{"formula": "BaSbH", "sg": "#1", "case": "biaxially strained by +3% in the (010) plane", "xc": "HSE06", "calculated minimum direct energy gap [eV]": 1.010}
{"formula": "SnAs4Se7", "sg": "#164", "case": "under uniaxial strain of +2.4% in the [11-20] direction", "xc": "r2SCAN+rVV10", "calculated minimum direct energy gap [eV]": 0.344}
{"formula": "alpha-tungsten hexachloride", "xc": "DD-RSH-CAM", "calculated minimum direct energy gap [eV]": 3.818}
{"formula": "KCO2H", "sg": "Cmcm", "case": "+1% biaxial strain in the (100) plane", "xc": "optPBE-vdW", "calculated minimum direct energy gap [eV]": 4.306}
{"formula": "sodium lanthanum oxide", "sg": "#141", "xc": "PBEsol+SOC", "calculated minimum direct energy gap [eV]": 2.992}
{"formula": "C7H6FN3O4S2", "sg": "#1", "xc": "revTPSS", "calculated minimum direct energy gap [eV]": 3.712}
{"formula": "In2SSe2", "sg": "I41md", "case": "at 2 GPa", "xc": "PBEsol", "calculated minimum direct energy gap [eV]": 1.291}
{"formula": "Ba2Sr2SiGe", "sg": "P-4m2", "xc": "r2SCAN", "calculated minimum direct energy gap [eV]": 0.313}
{"formula": "Sc2AsPO6", "sg": "#160", "xc": "DD-RSH-CAM", "calculated minimum direct energy gap [eV]": 6.315}
{"formula": "Y2S2Te", "sg": "#139", "xc": "M06", "calculated minimum direct energy gap [eV]": 2.131}
{"formula": "C12H8AuN5O3", "sg": "#5", "xc": "HSE06+D3(BJ)", "calculated minimum direct energy gap [eV]": 2.388, "hole conductivity effective mass (directional harmonic mean) [m₀]": 1.611}
{"formula": "CsNa2CdF5 (cesium sodium cadmium fluoride)", "sg": "#71", "xc": "HSE06", "calculated minimum direct energy gap [eV]": 6.477, "median of the energy distribution of optical transitions [eV]": 15.41}
{"formula": "nitrogen", "sg": "#63", "xc": "GW (G0W0@HSE06)", "calculated minimum direct energy gap [eV]": 14.23, "measured": "N2 (Pa-3): optical gap = 8.5 eV (film, 6 K, VUV absorption)"}
{"formula": "SrCaY4O8", "sg": "Amm2", "case": "+1.2% biaxial strain in the (001) plane", "xc": "DD-r2SCANH", "calculated minimum direct energy gap [eV]": 5.852}
{"formula": "LaYO3", "sg": "R-3", "xc": "PBEsol", "calculated minimum direct energy gap [eV]": 4.373}
{"formula": "FeN3O3Br", "sg": "#186", "xc": "LDA", "calculated minimum direct energy gap [eV]": 1.230}
{"formula": "Pb2BiScBa2O9", "sg": "#65", "xc": "mTASK", "calculated minimum direct energy gap [eV]": 1.624}
{"formula": "ZrSnPt2Se8 (zirconium tin platinum selenide)", "sg": "#1", "case": "biaxially strained by -1% in the (001) plane", "xc": "r2SCANh", "calculated minimum direct energy gap [eV]": 1.544}
{"formula": "ruthenium tetroxide", "sg": "#15", "case": "biaxially strained by -1% in the (001) plane", "xc": "LDA", "calculated minimum direct energy gap [eV]": 2.161}
{"formula": "O3-NaScO2", "sg": "R-3m", "xc": "r2SCAN", "calculated minimum direct energy gap [eV]": 5.217}
{"formula": "YTa7O19", "sg": "P-6c2", "xc": "CAM-B3LYP", "calculated minimum direct energy gap [eV]": 7.920}
{"formula": "Zr2HfS3Se3", "sg": "#146", "case": "under uniaxial strain of -1.5% in the [11-20] direction", "xc": "r2SCAN", "calculated minimum direct energy gap [eV]": 1.517}
{"formula": "C10H6O6", "sg": "#15", "case": "pressure: 1.5 GPa", "xc": "HSE06+D3(BJ)", "calculated minimum direct energy gap [eV]": 3.157}
{"formula": "ordered Ca0.5Sr0.5ZrO3", "sg": "#121", "case": "pressure: 4 GPa", "xc": "HSE06", "calculated minimum direct energy gap [eV]": 5.437}
{"formula": "Al3GaBP5", "sg": "#160", "case": "biaxially strained by +1% in the (10-10) plane, cell otherwise fixed", "xc": "evGW0@r2SCAN", "calculated minimum direct energy gap [eV]": 2.002}
{"formula": "hexagonal zinc sulphide", "case": "strained +3.6% in shear between [1-100] and [11-20]", "xc": "r2SCAN+D3(BJ)", "calculated minimum direct energy gap [eV]": 2.792, "measured": "unstrained ZnS (2H, P63mc): band gap = 3.91 eV (2 K, gap at Gamma)"}
{"formula": "InAlO3 (indium aluminum oxide)", "sg": "#161", "xc": "HSE06", "calculated minimum direct energy gap [eV]": 4.135, "hole conductivity effective mass (directional harmonic mean) [m₀]": 2.791}
{"formula": "intermetallic Hf2Pt2GaBi", "sg": "#115", "xc": "QSGW", "calculated minimum direct energy gap [eV]": 0.836}
{"formula": "MnInSi (manganese indium silicide)", "sg": "#62", "xc": "r2SCAN+rVV10", "calculated minimum direct energy gap [eV]": 0.695}
{"formula": "double perovskite AuAgCs2Cl6", "sg": "#139", "xc": "B3LYP", "calculated minimum direct energy gap [eV]": 1.557}
{"formula": "copper zinc silicon selenide", "sg": "#31", "case": "biaxially strained by +2% in the (010) plane", "xc": "r2SCAN", "calculated minimum direct energy gap [eV]": 0.780, "measured": "unstrained Cu2ZnSiSe4 (wurtz-stannite, Pmn21): smallest direct gap = 2.35 eV (300 K)"}
{"formula": "cubic tungsten(VI) oxide", "case": "strained +3% in shear between [110] and [001]", "xc": "HSE06", "calculated minimum direct energy gap [eV]": 2.731, "strain energy Es [meV atom⁻¹]": 2.975, "shear stress σs [GPa]": 2.329, "measured": "unstrained WO3 (P21/c): smallest direct gap = 3.5 eV (direct optical gap, photoelectrochemical)"}